Within PBE, F4Fe2O3Zr (Pmna, No. 53) is found to have a volume of 19.3 Å³ per atom.
F3LiV (Fddd, No. 70) was studied in r2SCAN+rVV10, where its volume equals 10.7 Å³ per atom.
BiMg2Rb2Sb (P4mm, No. 99) was studied in rev-vdW-DF2, where its volume equals 34.5 Å³ per atom.
Experimentally, BaSiZn (P63/mmc) has a volume of 26.90 Å³/atom (diffraction). BaSiZn (I4_1md, No. 109) was studied in r2SCAN, where its volume equals 26.6 Å³ per atom.
ErRbTe3Zn (Cmcm, No. 63) was studied in r2SCAN, where its volume equals 34.6 Å³ per atom.
Cl6Cs2KY (Fm-3m, No. 225) was studied in r2SCAN+rVV10, where its volume equals 33.9 Å³ per atom.
Within r2SCAN, CuInS4Sn (Imma, No. 74) is found to have a volume of 20.8 Å³ per atom.
Within PBE+U, Gd2Ge2O12SiW (C2, No. 5) is found to have a volume of 12.0 Å³ per atom.
Be2Ca2N4Zr (P-1, No. 2) was studied in r2SCAN, where its volume equals 11.6 Å³ per atom.
Within r2SCAN+rVV10, pentahydrite (MgSO4·5H2O) is found to have a volume of 8.3 Å³ per atom.
In the lab, AgBr (Fm-3m) shows a volume of 24.04 Å³/atom (diffraction). Within HSEsol, B3 silver bromide is found to have a volume of 29.4 Å³ per atom.
Within r2SCAN, Ag2Cs2F9 (C2/m, No. 12) is found to have a volume of 22.8 Å³ per atom.
When BaFe2O4 (Cmc21) is measured, the volume is 15.47 Å³/atom (diffraction). BaFe2O4 (R3) was studied in r2SCAN+U, where its volume equals 17.7 Å³ per atom.
Within r2SCAN, Pa2U (P6_3mc, No. 186) is found to have a volume of 23.1 Å³ per atom.
CHf3Re3Si2 (P-62m, No. 189) was studied in r2SCAN, where its volume equals 14.6 Å³ per atom.
CrF5MnO (P1, No. 1) was studied in r2SCAN+rVV10, where its volume equals 11.2 Å³ per atom.